Calculated properties

AgSbTe2 (R-3m) by DFT-LDA -> calculated VBM–CBM gap 0.0 eV; vs measured: AgSbTe2 (Fm-3m): band gap = 0.01 eV (very narrow gap, indirect)
Fe₂Ni₂PdPt₃ (Pmm2, orthorhombic), uniaxial [001] strain of -2.4% by r2SCAN meta-GGA -> calculated VBM–CBM gap 0.0 eV
hieratite (F₆K₂Si), uniaxial [111] strain of +1.5% by DFT-LDA -> calculated VBM–CBM gap 7.8 eV; vs measured: unstrained F6K2Si (Fm-3m): optical gap = 9.6 eV (powder, 7.3 K, exciton peak in synchrotron VUV luminescence excitation spectrum)
Cl₂Pb (Cmce, orthorhombic) by PBE0@PBE -> calculated VBM–CBM gap 4.6 eV; vs measured: Cl2Pb (orthorhombic, Pnma): band gap = 4.88 eV (298 K)
h-BN (P63/mmc), +1% biaxial strain in the (0001) plane, other dimensions held by GW (G0W0 from PBE) -> calculated VBM–CBM gap 4.8 eV; vs measured: unstrained BN (hexagonal, P63/mmc): band gap = 5.8 eV (298 K)
Al₂AsSb (P4̄m2, tetragonal), (001) plane strained biaxially by +2% by HSE06 hybrid DFT -> calculated VBM–CBM gap 1.3 eV
Ga₂Y (P6/mmm, hexagonal), uniaxial [0001] strain of +3% by DFT-LDA -> calculated VBM–CBM gap 0.0 eV; vs measured: unstrained Ga2Y (C32, P6/mmm): band gap = 0 eV (a metal, no gap)
As₃N₅ (Imm2, orthorhombic), (100) plane strained biaxially by -1.2% by GGA-PBEsol -> calculated VBM–CBM gap 1.1 eV
LaAgW2O8 (C2/m), -3% biaxial strain in the (001) plane, other dimensions held by HSE06@PBE -> calculated VBM–CBM gap 4.6 eV
Ba₂Hf₄O₁₂PbSr (I4/mmm, tetragonal) by HSE06@PBE -> calculated VBM–CBM gap 5.3 eV
Ga2S2Se (Imm2), +2.4% biaxial strain in the (100) plane, other dimensions held by GW (G0W0 from PBE) -> calculated VBM–CBM gap 1.5 eV
wurtzite GaP, (0001) plane strained biaxially by +2% by GGA-PBE -> calculated VBM–CBM gap 1.0 eV; vs measured: GaP (wurtzite, P63mc): band gap = 2.13 eV (nanostructure, 4 K)
Cu₆NbTaTe₈ (P4̄2m, tetragonal) by GGA-PBE -> calculated VBM–CBM gap 1.0 eV
SSe₂TeZn₄ (Pm, monoclinic), (010) plane strained biaxially by -0.75% by PBE+D4 -> calculated VBM–CBM gap 0.9 eV
wurtzite CdO, (0001) plane strained biaxially by +1% by PBE+SOC -> calculated VBM–CBM gap 0.0 eV; vs measured: unstrained CdO (Fm-3m): optical gap = 2.1 eV (mostly optical values, may exceed electronic gap)
rock salt HNa by HSE03 -> calculated VBM–CBM gap 4.6 eV
ScGe2SbTe5 (P3m1), +3.6% uniaxial strain along [11-20] by r2SCAN0 (remark: doubtful: the step to a band edge, which was taken from another method's bands, may not hold here) -> calculated VBM–CBM gap 1.1 eV
Cu₃SeTaTe₃ (R3m, rhombohedral), (101̄0) plane strained biaxially by -1.2% by r2SCAN0 -> calculated VBM–CBM gap 2.5 eV
MoS₄W, two-dimensional crystal, uniaxially strained in-plane by +1%, normal to a shortest lattice vector by GGA-PBE -> calculated VBM–CBM gap 1.5 eV
GeTi (F4̄3m, cubic) by HSE06 hybrid DFT -> calculated VBM–CBM gap 0.6 eV
I₂Mg, two-dimensional crystal, uniaxially strained in-plane by +0.8%, normal to a shortest lattice vector by HSE06@PBE -> calculated VBM–CBM gap 4.6 eV
CaNTe3 (R-3) by r2SCAN meta-GGA -> calculated VBM–CBM gap 0.0 eV
Al₂BiO₆Sc (R3, rhombohedral), cell parameters taken from ScBiFe₂O₆ by HSE06 hybrid DFT -> calculated VBM–CBM gap 4.6 eV
LaO₄Ta (C2/m, monoclinic) by GGA-PBEsol -> calculated VBM–CBM gap 3.6 eV
AlBN₂ (P3m1, trigonal), (0001) plane strained biaxially by -2% by HSE06@PBE -> calculated VBM–CBM gap 5.2 eV
BrClO₅Pb₃W (Cmcm, orthorhombic), biaxially strained by -3% in the (010) plane, cell otherwise fixed by PBEsol0 -> calculated VBM–CBM gap 3.8 eV
L12 MnZn3 (Pm-3m), spins alternating (001) planes by RPBE -> calculated VBM–CBM gap 0.0 eV
GaAl2PAs2 (Cm) by r2SCAN meta-GGA -> calculated VBM–CBM gap 1.7 eV
SSeZn₂ (P4̄m2, tetragonal), biaxially strained by +2% in the (001) plane, cell otherwise fixed by HSE06@PBE -> calculated VBM–CBM gap 2.3 eV
Ga₃InO₆ (R3, rhombohedral) by GGA-PBEsol -> calculated VBM–CBM gap 2.2 eV; vs measured: (In0.25Ga0.75)2O3 (alloy): band gap = 4.55 eV (film)
Cl₄Cr₄OTe₃ (Pmm2, orthorhombic) by HSEsol -> calculated VBM–CBM gap 0.0 eV
moissanite-6H (CSi) by GGA-PBE -> calculated VBM–CBM gap 2.0 eV; vs measured: band gap = 2.86 eV (α (mainly 6H), 298 K)